Calculations on SiGe [P3m1] with GFN1-xTB (tight binding) yield an atomic volume of 23.1 Å3/atom.
Calculations on cubic Co1 Fe7 [Im-3m, No. 229] ((001) biaxial strain, ε = -1.2%) with GGA-PBEsol yield an atomic volume of 10.8 Å3/atom.
Calculations on hexagonal Sb4 Si3 [P63/m, No. 176] with GGA-PBE yield an atomic volume of 32.9 Å3/atom.
With PET-OMat-S (machine-learned potential), we obtain for monoclinic O6 Ti3 V1 [Pm, No. 6] (remark: doubtful: it relaxed to a cell whose proportions differ from the given one's by over 8%) an atomic volume of 11.5 Å3/atom.
With r2SCAN+D3(BJ), we obtain for W4S5Se3 [Cm] (Cm order with 40% unlike pairs) an atomic volume of 18.9 Å3/atom.
With PBE+U, we obtain for tetragonal As2 F12 Fe1 [I-42d, No. 122] an atomic volume of 14.9 Å3/atom.
Calculations on InAlN2 [P3m1] with LAK yield an atomic volume of 13.3 Å3/atom.
Calculations on monoclinic Bi7 Cd1 Li2 Ni11 [Pm, No. 6] with GGA-PBE yield an atomic volume of 17.6 Å3/atom.
Calculations on SnBiSbS4 [I-4m2] (at 1 GPa) with GGA-PBE yield an atomic volume of 25.4 Å3/atom.
With EAM (force field), we obtain for rhombohedral Ag1 Al1 [R-3m, No. 166] (under uniaxial strain of -3% in the [1-100] direction) an atomic volume of 16.5 Å3/atom.
Calculations on cubic In1 Mn3 N1 [Pm-3m, No. 221] with PET-OMat-S (machine-learned potential) yield an atomic volume of 12.3 Å3/atom.
Calculations on trigonal Mo1 N2 Nb1 [P-3m1, No. 164] (at a pressure of 5 GPa) with PET-OMAD-S (machine-learned potential) yield an atomic volume of 10.0 Å3/atom.
With GFN1-xTB (tight binding), we obtain for TaSi4CGe4 [Imm2] an atomic volume of 19.8 Å3/atom.
Calculations on 3C-SiC [F-43m, No. 216] (under uniaxial strain of +2% in the [001] direction) with GFN1-xTB (tight binding) yield an atomic volume of 11.4 Å3/atom. In experiments on unstrained SiC (F-43m), the volume is 10.35 Å³/atom (diffraction).
With PBE+D3(BJ), we obtain for trigonal Hf1 S4 Sn1 [P-3m1, No. 164] an atomic volume of 22.0 Å3/atom.
With PET-OMat-S (machine-learned potential), we obtain for tetragonal Co1 Mn1 Ni3 Pt3 [P-4m2, No. 115] an atomic volume of 13.1 Å3/atom.
With GGA-PBE, we obtain for orthorhombic Au1 Ni5 Zn6 [Pmmm, No. 47] ((100) biaxial strain, ε = +2%) an atomic volume of 12.9 Å3/atom.
Calculations on rhombohedral Al2 Bi1 O6 Sc1 [R32, No. 155] with r²SCAN yield an atomic volume of 10.1 Å3/atom.
With rigid-ion Morse (force field), we obtain for trigonal ordered Mg0.5Zn0.5O [P3m1, No. 156] (under uniaxial strain of -1.5% in the [0001] direction) an atomic volume of 11.8 Å3/atom.
With MACE-MPA-0 (machine-learned potential), we obtain for Al6N5P [Cm] (-1% biaxial strain in the (001) plane) an atomic volume of 12.0 Å3/atom.
Calculations on monoclinic ordered Sc0.5Al0.5N [C2/m, No. 12] ((010) biaxial strain, ε = -1.6%) with GGA-PBE yield an atomic volume of 9.9 Å3/atom.
Calculations on rhombohedral ordered Ga0.5Al1.5O3 [R3, No. 146] (under uniaxial strain of +1% in the [0001] direction) with GGA-PBEsol yield an atomic volume of 8.9 Å3/atom.
Calculations on hexagonal Al1 Mn1 Ni1 [P63/mmc, No. 194] with PET-OMat-S (machine-learned potential) yield an atomic volume of 12.5 Å3/atom.
With PET-OMat-S (machine-learned potential), we obtain for CsCl-type InRh [Pm-3m, No. 221] an atomic volume of 17.0 Å3/atom. In the lab, it shows a volume of 16.32 Å³/atom (diffraction).